Computed values

Q: What does GAM give for barium metavanadate (BaV₂O₆) (space group C2/m)?
A: The V/N is 18 A^3/atom.

Q: What does optB88-vdW give for Mo₄GeC₂Sb (space group P6̄m2)?
A: The V/N is 14 A^3/atom.

Q: What does DFT (r2SCAN) give for SrBa₂O₃ (space group Cmcm) (P = 6 GPa)?
A: The V/N is 18 A^3/atom.

Task: estimate the r2SCAN+rVV10 result for SnTiTe₄ (space group P3m1).
Answer: V/N 30 A^3/atom

Task: estimate the HISS result for V2Ni (space group Fmmm).
Answer: V/N 12 A^3/atom

Q: What does DFT (r2SCAN) give for MoPt2Au2 (space group P-3m1) (+2% uniaxial strain along [1-100])?
A: The V/N is 16 A^3/atom.

Task: estimate the DFT (PBEsol) result for Pd₂Re (space group Cmcm).
Answer: V/N 14 A^3/atom

In experiments on YC2 (I4/mmm), the volume is 13.95 Å³/atom (diffraction).
Q: What does DFT (r2SCAN) give for tetragonal yttrium dicarbide?
A: The V/N is 14 A^3/atom.